Computed values

## Ta2Nb2Pt in Cm
PET-OMat-S (machine-learned potential) results
average volume per atom: 18 Å^3/atom

## Pb3S2Se in C2/c, no. 15, -0.8% biaxial strain parallel to (001)
DFT (LDA) results
strain energy: 0.625 meV per atom
mean in-plane normal stress in the tension-positive convention: -0.515 GPa

## CdIn2PbO6 in R3
SevenNet-l3i5 (machine-learned potential) results
average volume per atom: 14 Å^3/atom

## Nb3W5 in P4/mmm
WC results
theoretical band gap: 0.0 eV

## Ti2FeIr2PtAl2 in P-4m2
HSEsol results
theoretical band gap: 0.0 eV

## NiPtSn2 in P-3m1
HSEsol results
lowest zone-center optical phonon frequency (negative if imaginary): 128.1 cm-1

## kesterite-type Cu2MnSnS4
optB86b-vdW results
remark: not the ground state
N(E) within ~0.2 eV of EF: 0.117 states/eV per atom
spin polarisation of the electronic states near the Fermi level: -7.38 %
maximum local spin moment: 4.027 μB
measured: Cu2MnSnS4 (I-42m): ordered moment = 4.28 μB (single crystal, for Mn, 2 K, single-crystal neutron diffraction)

## Zr2Ni2Sn in Cmmm, no. 65
hybrid DFT (HSE06) results
theoretical band gap: 0.0 eV

## FeNiO3 in R-3
DFT (LDA) results
net magnetic moment μ: 0.1 μB/atom

## La2IrAg in R3m, no. 160
PET-OMat-S (machine-learned potential) results
remark: without LO-TO splitting
highest Γ-point phonon frequency: 139 cm-1

## Bi2Se2IBr in Pm, +2.4% uniaxial strain along [001]
DFT (LDA) results
lowest zone-center optical phonon frequency (negative if imaginary): 39.87 cm-1

## CuCdHgAs2O8 in P1, no. 1
DFT (r2SCAN) results
net magnetic moment μ: 0.1 μB/atom

## La2PdCu in Amm2, no. 38
DFT (PBEsol) results
E_form: -0.4 eV atom⁻¹

## Pt3Au2 in P-3m1, no. 164, +3% biaxial strain parallel to (11-20)
LDA (VWN) results
N(E) within ~0.2 eV of EF: 0.959 states/eV per atom

## cubic LuH2, +4.5% [001]/[110] shear strain
DFT (PBEsol) results
remark: without LO-TO splitting
highest Γ-point phonon frequency: 1217 cm-1
measured: unstrained LuH2 (Fm-3m): highest zone-centre phonon = 1200 cm⁻¹ (powder, Raman spectroscopy)

## AgHg2BSe3S in Pmn21, no. 31
PET-MAD-S 1.6 (machine-learned potential) results
E_form: -0.2 eV atom⁻¹

## Ga2Al3As5 in Imm2, no. 44
PET-OMAD-S (machine-learned potential) results
bulk modulus B0: 66 GPa

## CdSnGe2O6 in R3
DFT (LDA) results
remark: doubtful: it relaxed to a cell whose proportions differ from the given one's by over 8%
theoretical smallest direct gap: 2.059 eV

## MnPbAl2 in I4/mmm, no. 139
DFT (PBEsol) results
bulk modulus B0: 64 GPa

## LaHf2CoIr in Cmcm, no. 63
BEEF-vdW results
average volume per atom: 21 Å^3/atom

## Al4NP2As in Pm, no. 6
r2SCANh results
average volume per atom: 18 Å^3/atom

## AlLaPt in P4/nmm, no. 129
DFT (r2SCAN) results
average volume per atom: 22 Å^3/atom

## Pb3SnS4 in Amm2, no. 38, +1.6% (001) biaxial strain, out-of-plane dimension fixed
optB86b-vdW results
strain energy: 5.337 meV per atom
mean in-plane normal stress in the tension-positive convention: 2.093 GPa

## PdAuZn in I4mm, no. 107, +0.75% biaxial strain parallel to (001)
hybrid DFT (HSE06) results
theoretical band gap: 0.0 eV